Computed values

| compound | space group | case | theory | remark | result | experiment |
|---|---|---|---|---|---|---|
| Ru3Cu7 | Cm | - | PBEsol | - | average Ru-site bond length (12 nearest neighbors) 2.595 Å | - |
| ordered Sc0.8In0.2N | I4/m | - | r2SCAN | - | formation enthalpy -1.74 eV atom⁻¹ | - |
| GaAlPAs | Pmm2 | -2% biaxial strain in the (001) plane | evGW@r2SCAN | - | computed direct band gap 2.365 eV | - |
| CoRuTa2 | P4/mmm | - | PBEsol | - | cell parameter a 3.067 Å; lattice parameter c 6.263 Å; crystallographic density Dx 14.71 g/cc; mean NN distance 2.653 Å; d_min(Ru–first shell) 2.722 Å; longest Ru–X distance (X = first-shell neighbor) 3.131 Å | - |
| Pd6RuCr | P4/mmm | - | PET-OMat-S (machine-learned potential) | - | formation enthalpy 0.07 eV atom⁻¹ | - |
| Co3Pt2Mn | C2/m | -0.75% uniaxial strain along [010] | PET-OMat-S (machine-learned potential) | - | atomic volume 11.9 Å^3/atom | - |
| MnGeO4 | C2/m | - | r2SCAN+rVV10 | - | atomic volume 10.6 Å^3/atom | - |
| SnZnEr | P63/mmc | - | r2SCAN | - | magnetic moment 0.94 μ_B/atom | - |
| zinc-blende indium(III) antimonide | - | - | PET-OMat-S (machine-learned potential) | - | shear modulus (VRH average) 16.38 GPa; aggregate Young's modulus Y (VRH) 42.90 GPa; single-crystal elastic constant C11 50.09 GPa; single-crystal elastic constant C12 31.17 GPa; single-crystal elastic constant C44 23.66 GPa; Poisson's ratio (Hill) 0.309 | shear modulus = 23 GPa (isotropic average), Young's modulus = 61.9 GPa (zincblende, isotropic polycrystal average), C11 = 67.2 GPa (single crystal, 298 K, adiabatic), C12 = 37.88 GPa (single crystal, 0 K, ultrasonic pulses), C44 = 30.2 GPa (ZnS type, single crystal, adiabatic), Poisson's ratio = 0.298 (isotropic average of measured elastic constants) |
| Hg3Zn3S5Se | P1 | - | PBEsol | - | formation enthalpy -0.47 eV atom⁻¹ | - |
| SnPbMg2Se4 | P2/m | - | r2SCAN | - | atomic volume 24.5 Å^3/atom | - |
| Li2SnI4 | P-1 | P-1 order | PBEsol | doubtful | directional harmonic mean hole mass ⟨1/mh*⟩⁻¹ 0.782 m_0 | - |
| MgGaAlO4 | R3m | - | LDA | - | formation enthalpy -2.62 eV atom⁻¹ | - |
| LuAgO2 | P63/mmc | - | MACE-MPA-0 (machine-learned potential) | - | formation enthalpy -2.51 eV atom⁻¹ | - |
| Al3Cu2Pd | P4/mmm | +1.6% biaxial strain in the (001) plane | HSE06 | - | DOS near EF (about ±0.2 eV) 0.187 states/eV per atom | - |
| 6H-zinc sulphide | - | - | HSE06 | - | computed band gap 3.34 eV | band gap = 3.84 eV (6H) |
| cubic perovskite rubidium calcium fluoride | - | - | HSE06 | - | computed band gap 8.65 eV | band gap = 10.9 eV |
| Cd2SSe | - | sheet | LDA | - | formation enthalpy -0.34 eV atom⁻¹ | - |
| CoBa2PO6 | Fm-3m | - | MS-B86bl | - | formation enthalpy -1.89 eV atom⁻¹ | - |
| Hf2NiFeO6 | R3 | - | vdW-DF-C09 | - | maximum site-projected spin moment 3.659 Bohr magnetons | - |
| Ca2SnO4 (calcium orthostannate) | I4/mmm | at 16 GPa | r2SCAN | doubtful: two programs disagree under PBEsol | bulk modulus B0 204 GPa | Ca2SnO4 (orthorhombic Pb2PtO4-type, Pbam): bulk modulus = 125 GPa (300 K, high-pressure synchrotron powder XRD) |
| Li2MnGeSe4 | I-42m | spins up-up-down | PBEsol | - | computed band gap 0.67 eV | - |
| TiPt | P4/nmm | - | optB86b-vdW | - | DOS near EF (about ±0.2 eV) 1.120 states/eV per atom; mean magnitude of the group velocity on the Fermi surface 3.228 10⁵ m/s | - |
| HgCd2Se3 | P3m1 | on the lattice of Cd2HgS3 | HSE06 | - | computed direct band gap 0.713 eV | - |
| CuAuO | Cmcm | - | MACE-MPA-0 (machine-learned potential) | doubtful: it relaxed to a cell whose proportions differ from the given one's by over 8% | lowest zone-centre optic mode frequency (negative when imaginary) 11.85 1/cm | - |
| N (nitrogen) | Cmcm | at 4.5 GPa | B1WC | - | computed direct band gap 8.351 eV | N2 (Pa-3): optical gap = 8.5 eV (film, 6 K, VUV absorption) |
| HfSi6C7 | Imm2 | - | PET-OMat-S (machine-learned potential) | - | formation enthalpy -0.17 eV atom⁻¹ | - |
| HfAgScS4 | Imma | on the lattice of ScAgHfSe4 | PBEsol | - | directional harmonic mean hole mass ⟨1/mh*⟩⁻¹ 0.411 m_0 | - |
| ordered In0.4Ga0.6As0.6Sb0.4 | R3m | +0.75% uniaxial strain along [0001] | PET-OMat-S+D3(BJ) (machine-learned potential) | - | atomic volume 27.7 Å^3/atom | - |
| cubic perovskite BiAlO3 | - | - | AM05 | - | atomic volume 10.6 Å^3/atom | - |
| BiSc4S3 | I4/mmm | -1% uniaxial strain along [110] | r2SCAN | - | average transverse strain 0.300 % | - |
| AgNCO | R3m | on the lattice of NaNCO | vdW-DF-cx | - | directional harmonic mean hole mass ⟨1/mh*⟩⁻¹ 1.144 m_0 | - |